DFT results

Compound  Space group  Case  Functional  Remark  Result  measured
BiAs  P6$_3$mc  -  PET-MAD-S 1.6 (machine-learned potential)  -  formation enthalpy 0.2 eV atom⁻¹  -
PbTiO$_2$Te  I4mm  -  MACE-MPA-0 (machine-learned potential)  doubtful: it relaxed to a cell whose proportions differ from the given one's by over 8%  average volume per atom 19 Å³/atom  -
ordered AlAs$_{0.25}$Sb$_{0.75}$  I$\bar{4}$2m  -  GGA-PBEsol  -  formation enthalpy -0.2 eV atom⁻¹  -
CaZnO$_2$  P3m1  -4.5% biaxial strain in the (11-20) plane, other dimensions held  DFT-LDA  without LO-TO splitting  highest-frequency Γ mode without LO–TO splitting 597 cm-1  -
AgCuS  Cmcm  -1.5% biaxial strain in the (001) plane  PET-OMat-S (machine-learned potential)  -  strain energy per atom 3.714 meV atom⁻¹; average in-plane stress (tensile positive) -2.170 GPa  -
Ta$_2$O$_5$  Cmmm  +2.4% biaxial strain in the (010) plane  PBE0@PBE  -  computed lowest direct band-gap energy E$_{dir}$ 4.851 eV  unstrained Ta2O5 (Amm2): band gap = 4.0 eV (powder, diffuse reflectance)
Lu$_2$In$_3$Zn$_3$  Pmm2  -  PET-OMAD-S (machine-learned potential)  -  lowest optical phonon frequency at Γ (imaginary shown as negative) 51.13 cm-1  -
Hf2Ta3NbC6  Pm  -3% biaxial strain in the (001) plane, other dimensions held  r²SCAN  -  density of states within about 0.4 eV of the Fermi energy 0.260 states/eV per atom; strain energy per atom 51.20 meV atom⁻¹; average in-plane stress (tensile positive) -25.15 GPa  -
KTa$_3$O$_8$  Pmmn  -  SevenNet-l3i5 (machine-learned potential)  without LO-TO splitting  highest-frequency Γ mode without LO–TO splitting 973 cm-1  -
HgMg$_3$S$_2$Se$_2$  Pmm2  -  HSE06@PBE  -  computed lowest direct band-gap energy E$_{dir}$ 2.282 eV  -
In$_2$GaAlP$_2$As$_2$  Pm  -  GGA-PBE  -  lattice parameter along the a axis 6.775 Å; lattice parameter b 4.110 Å; c 7.152 Å; ρ 4.487 g/cm^3; mean nearest-neighbor separation 2.466 Å; lattice angle β of the conventional cell 90.28 deg  -
lonsdaleite Ge  -  -  r²SCAN  without LO-TO splitting  highest-frequency Γ mode without LO–TO splitting 299 cm-1  highest zone-centre phonon = 299 cm⁻¹ (4-layer polytype, powder, Raman)
MoC  Cmcm  -  PET-MAD-S 1.6 (machine-learned potential)  -  average volume per atom 11 Å³/atom  -
TiWMo2Se6Te2  Cm, #8  +1% biaxial strain in the (100) plane  PBE+D3(BJ)  -  lattice parameter along the a axis 26.43 Å; lattice parameter b 3.370 Å; c 5.909 Å; ρ 7.459 g/cm^3; mean nearest-neighbor separation 2.566 Å; shortest W–X distance (X in the first shell) 2.536 Å  -
TaSbO$_5$  I4mm  -  r²SCAN  -  lattice parameter along the a axis 5.287 Å; c 9.228 Å; ρ 4.926 g/cm^3; mean nearest-neighbor separation 1.895 Å  -
NbZrAlN$_3$  I4mm  -  MACE-MPA-0 (machine-learned potential)  -  average volume per atom 11 Å³/atom  -
stannite-type Ag$_2$ZnSnS$_4$  -  +1.5% biaxial strain in the (110) plane  PET-MAD-S 1.6 (machine-learned potential)  -  strain energy per atom 3.302 meV atom⁻¹; average in-plane stress (tensile positive) 1.516 GPa  -
Li$_2$V$_3$SbO$_8$  R$\bar{3}$m  -  r²SCAN  -  net magnetic moment μ 0.0 Bohr magnetons per atom  -
MnGeO$_3$  R3c  at 7.5 GPa  r²SCAN  not the ground state  lattice parameter along the a axis 5.097 Å; c 12.76 Å; ρ 6.093 g/cm^3; mean nearest-neighbor separation 1.902 Å; shortest Ge–X distance (X in the first shell) 1.863 Å; first-shell Ge bond distance (max.) 1.921 Å  MnGeO3 (orthopyroxene, Pbca) at ambient pressure: density = 4.777 g/cm³ (calculated from lattice constants, X-ray diffraction)
B2 HfRu  Pm-3m  -2% biaxial strain in the (110) plane  GGA-PBEsol  -  average volume per atom 16 Å³/atom  unstrained HfRu (Pm-3m): volume = 16.90 Å³/atom (diffraction)
TaNbAsP  Imm2  -3% biaxial strain in the (010) plane  GGA-PBEsol  -  density of states within about 0.2 eV of the Fermi energy 0.148 states/eV per atom; strain energy per atom 26.66 meV atom⁻¹; average in-plane stress (tensile positive) -8.812 GPa  -
Gd2O2Se  P-3m1  -3.6% uniaxial strain along [0001]  HSE  -  highest spin magnetic moment among all atomic sites 6.851 μB  -
SiO$_2$  C2  at 10 GPa  GGA-PBE  -  average volume per atom 13 Å³/atom  SiO2 (P3121) at ambient pressure: volume = 12.62 Å³/atom (diffraction)
ZnGeN$_2$  P2$_1$/c  -  WC  -  computed bandgap 1.6 eV  ZnGeN2 (Pna21): band gap = 3.3 eV (approximate value)
HfSiO4  P-6m2  -  GW (G₀W₀@PBE)  -  computed bandgap 7.1 eV  HfSiO4 (amorphous): band gap = 6.0 eV
LiZr2NiIn  Cmmm  -  SCAN  doubtful: it includes the strain energy of another functional's geometry  formation enthalpy -0.3 eV atom⁻¹  -
cubic SrTiO3  Pm-3m  at 12 GPa  GGA-PBEsol  -  static k value 171  SrTiO3 (Pm-3m) at ambient pressure: static permittivity = 310 (293 K)
Pd$_2$Pt$_3$  I4/mmm  -  SevenNet-0 (machine-learned potential)  -  average volume per atom 16 Å³/atom  -
ordered Sn$_{1.5}$Ge$_{1.5}$N$_4$  P$\bar{6}$  +2% uniaxial strain along [1-100]  GGA-PBEsol  -  strain energy per atom 2.063 meV atom⁻¹; axial stress under uniaxial loading (tensile positive) 2.495 GPa  -
ZrHfN2  P4/mmm  on the lattice of ZrTiN2  GGA-PBE  -  bulk modulus 357 GPa  -
In$_5$GaSb$_6$  Cm  -  PET-MAD-S 1.6 (machine-learned potential)  -  G$_{VRH}$ 21.86 GPa; Young's modulus (Voigt–Reuss–Hill average) 56.18 GPa  -
bcc Cu  -  -  MACE-MPA-0 (machine-learned potential)  -  structural energy difference ΔE relative to the fcc phase 35.49 meV atom⁻¹  -